Calculated properties

Calculations on lanthanum polonide (Fm-3m) with r2SCAN yield a cell parameter a of 6.647 Å, a density ρ of 7.868 g/cm³, a mean distance to the closest neighbouring atom of 3.324 Å and an average distance between Po and its 6 nearest neighbours of 3.324 Å.
Calculations on Ga-site Al in GaNiFeMn (F-43m) (1 in 8) with r2SCAN yield a cell parameter a of 5.716 Å, a ⟨dNN⟩ (dopant site, 8-fold coordination) of 2.468 Å and a relative variation of the volume per atom of -0.079 %.
Calculations on α-tin with r2SCAN yield a cell parameter a of 6.567 Å, a density ρ of 5.569 g/cm³, a mean distance to the closest neighbouring atom of 2.844 Å and an average distance between Sn and its 4 nearest neighbours of 2.844 Å. Measurements on Sn (Fd-3m) find a = 6.489 Å (α (gray tin, diamond cubic), 298 K) and a density of 5.769 g/cm³ (gray, cubic, 298 K).
Calculations on MgY2ScC (P4/mmm) with r2SCAN yield a cell parameter a of 5.043 Å and a c of 4.531 Å.
Calculations on TiPt3Te8 (P-3m1) with r2SCAN+D3(BJ) yield a cell parameter a of 3.996 Å and a c of 22.30 Å.
With r2SCAN, we obtain for Au-site Ni in AuIrY2C (P4/mmm) (25% Ni) a cell parameter a of 4.991 Å, a c of 3.823 Å, a ⟨dNN⟩ (dopant site, 22-fold coordination) of 3.572 Å and a relative variation of the volume per atom of -1.007 %.
Calculations on Ga-site Sb in GaTi2C MAX phase (P6_3/mmc) (1 in 8) with r2SCAN yield a cell parameter a of 3.082 Å, a c of 13.36 Å, a ⟨dNN⟩ (dopant site, 12-fold coordination) of 2.972 Å and a relative variation of the volume per atom of 0.913 %.
With r2SCAN, we obtain for W-site Mn in ordered W0.5Mo0.5GeSi (Amm2) (1 in 6) a cell parameter a of 4.606 Å, a unit-cell parameter b of 4.612 Å, a c of 7.976 Å, a ⟨dNN⟩ (dopant site, 10-fold coordination) of 2.622 Å and a relative variation of the volume per atom of -0.606 %.
Calculations on a sheet of Hf3S3Se2Te with r2SCAN yield a cell parameter a of 6.490 Å and a thickness between the outermost atoms of 3.239 Å.
With r2SCAN, we obtain for SiC (P3m1) a cell parameter a of 3.077 Å and a c of 12.59 Å.
Calculations on Al-site Ga in AlZnZr2 (I4/mmm) (1 in 8) with r2SCAN yield a cell parameter a of 4.353 Å, a c of 7.922 Å, a ⟨dNN⟩ (dopant site, 12-fold coordination) of 2.989 Å and a relative variation of the volume per atom of -0.213 %.
Calculations on Si substituting for Mg in MgGeP2 (I-42d) (1 in 8) with r2SCAN yield a cell parameter a of 5.767 Å, a c of 10.46 Å, a ⟨dNN⟩ (dopant site, 4-fold coordination) of 2.302 Å and a relative variation of the volume per atom of -1.376 %.
With r2SCAN, we obtain for Ni-site Au in GaNi2La2 (P4/mbm) (1 in 12) a cell parameter a of 7.495 Å, a c of 3.876 Å, a ⟨dNN⟩ (dopant site, 9-fold coordination) of 3.049 Å and a relative variation of the volume per atom of 2.998 %.
Calculations on Mn-site Re in CuMnZr2 (P4/mmm) (1 in 8) with PBEsol yield a cell parameter a of 3.197 Å, a c of 6.387 Å, a ⟨dNN⟩ (dopant site, 8-fold coordination) of 2.766 Å and a relative variation of the volume per atom of 0.891 %.
With r2SCAN, we obtain for CdHgZn6Te8 (Cm) a cell parameter a of 30.01 Å, a unit-cell parameter b of 4.386 Å, a c of 7.586 Å, a density ρ of 5.932 g/cm³, a mean distance to the closest neighbouring atom of 2.671 Å and a lattice angle β of the conventional cell of 104.6 deg.
With r2SCAN, we obtain for Bi2CoSc3Zr2Hf (Amm2) a cell parameter a of 3.752 Å, a unit-cell parameter b of 13.68 Å, a c of 7.714 Å, a density ρ of 8.160 g/cm³, a mean distance to the closest neighbouring atom of 2.799 Å and an average distance between Hf and its 2 nearest neighbours of 2.820 Å.
With HSE06, we obtain for ZnCaSi2O6 clinopyroxene a cell parameter a of 9.854 Å, a unit-cell parameter b of 9.003 Å and a c of 5.275 Å. Experiment gives it a = 9.796, b = 8.978, c = 5.251 Å (X-ray diffraction, on the paper's own axes).
Calculations on N-site O (site 1 of 6) in ordered In0.625Al0.375N (Pm) (1 in 16) with r2SCAN yield a cell parameter a of 5.422 Å, a unit-cell parameter b of 6.738 Å, a c of 5.912 Å, a ⟨dNN⟩ (dopant site, 4-fold coordination) of 2.170 Å and a relative variation of the volume per atom of 0.628 %.
Calculations on F-site O in PtS4F (P-1) (1 in 4) with rVV10 yield a cell parameter a of 5.547 Å, a unit-cell parameter b of 5.666 Å, a c of 8.970 Å, an average distance from the dopant site to its nearest neighbor of 1.511 Å and a relative variation of the volume per atom of -4.307 %.
With r2SCAN, we obtain for P-site Ge in copper thiophosphate (I-42m) (1 in 4) a cell parameter a of 5.193 Å, a c of 10.30 Å, a ⟨dNN⟩ (dopant site, 4-fold coordination) of 2.233 Å and a relative variation of the volume per atom of 1.341 %.
With r2SCAN, we obtain for Nb7BaO9 (P4/mmm) a cell parameter a of 4.201 Å and a c of 12.45 Å. When it is measured, a = 4.195, c = 12.426 Å (X-ray diffraction).
Calculations on W-site Re in NiFe2W (I-4m2) (1 in 8) with PBEsol yield a cell parameter a of 3.608 Å, a c of 7.117 Å, a ⟨dNN⟩ (dopant site, 12-fold coordination) of 2.523 Å and a relative variation of the volume per atom of -0.314 %.
Calculations on Br substituting for Se (next to 3 Ca and 3 La) in Ca2LaSe3 (P-3m1) (1 in 12) with r2SCAN yield a cell parameter a of 4.208 Å, a c of 10.53 Å, a ⟨dNN⟩ (dopant site, 6-fold coordination) of 3.108 Å and a relative variation of the volume per atom of 0.010 %.
Calculations on O-site S (10-fold site) in α-strontium uranate (6.25% S) with r2SCAN yield a cell parameter a of 4.184 Å, a c of 17.95 Å, a ⟨dNN⟩ (dopant site, 10-fold coordination) of 2.895 Å and a relative variation of the volume per atom of 10.18 %.
With r2SCAN, we obtain for Zn-site Li in chalcopyrite-type zinc tin antimonide (1 in 8) a cell parameter a of 6.298 Å, a c of 12.73 Å, a ⟨dNN⟩ (dopant site, 4-fold coordination) of 2.645 Å and a relative variation of the volume per atom of -0.081 %.
Calculations on ordered Cd0.25Hg0.75Se (I-42m) with PBEsol yield a cell parameter a of 6.131 Å, a c of 12.27 Å, a density ρ of 7.418 g/cm³, a mean distance to the closest neighbouring atom of 2.649 Å and an average distance between Hg and its 4 nearest neighbours of 2.660 Å.
Calculations on Al-site As in full-Heusler AlFeCo2 (1 in 8) with PBEsol yield a cell parameter a of 5.634 Å, a ⟨dNN⟩ (dopant site, 8-fold coordination) of 2.410 Å and a relative variation of the volume per atom of 0.405 %.
Calculations on Mo-site Cr in MoTaN (P4/nmm) (1 in 8) with PBEsol yield a cell parameter a of 3.056 Å, a c of 7.697 Å, an average distance from the dopant site to its nearest neighbor of 2.067 Å and a relative variation of the volume per atom of -1.267 %.
Calculations on S-site As (site 6 of 8) in ordered HfS1.6Se0.4 (P3m1) (1 in 24) with r2SCAN+D3(BJ) yield a cell parameter a of 3.655 Å, a c of 29.61 Å, a ⟨dNN⟩ (dopant site, 3-fold coordination) of 2.631 Å and a relative variation of the volume per atom of -0.318 %.
With HSE06, we obtain for RhSbS (P2_13) a cell parameter a of 6.020 Å, a density ρ of 7.815 g/cm³, a mean distance to the closest neighbouring atom of 2.458 Å and a smallest interatomic separation of 2.446 Å. Measurements on it find a = 6.028 Å (X-ray diffraction) and a density of 7.79 g/cm³ (pyrite type, 298 K, ordered, X-ray density).
With PBEsol, we obtain for a slab model of the (100) surface of PdK2S2 (about 9 Å thick) a cell parameter a of 7.009 Å, a unit-cell parameter b of 9.334 Å, a mean distance to the closest neighbouring atom of 2.586 Å and a thickness between the outermost atoms of 7.635 Å.
Calculations on Sn-site In in hexagonal SnMn3 (1 in 6) with r2SCAN (remark: doubtful: the cell may not be fully relaxed) yield a cell parameter a of 5.676 Å, a c of 4.532 Å, a ⟨dNN⟩ (dopant site, 12-fold coordination) of 2.845 Å and a relative variation of the volume per atom of -4.553 %.